With DFT (LDA), we obtain for Sc2GeSe (space group R-3m) a volume of 19.4 Å³/atom.
When Tl2Ba2O5 (Pnma) is measured, the volume is 18.17 Å³/atom (diffraction). Calculations on Tl2Ba2O5 (space group Ima2, #46) with N12 yield a volume of 18.0 Å³/atom.